Computed values

Crystal	Symmetry	System	Method	Remark	Result	lab value
BiSbTe3	R3m	-	PBE+D3	doubtful: the gap is so narrow that the bands may be crossed or inverted	theoretical band-gap energy 0.10 eV	-
ZnTe	F-43m	zinc-site cadmium (Cd_Zn), sublattice concentration 1/16	r²SCAN	-	theoretical largest energy gap near the Fermi level 1.728 eV; theoretical gap between the highest occupied and lowest unoccupied levels 1.728 eV	undoped ZnTe (cubic, F-43m): band gap 2.25 eV (300 K)
Sb2Se3	Pnma	sheet, 1 layer	PBE+D3(BJ)	-	cleavage energy E_cl 0.55 J/m2	-
low cristobalite (SiO2)	-	-	Tersoff (force field)	-	average volume per atom 15.3 Å³ per atom	volume 14.40 Å³/atom (338 K, diffraction)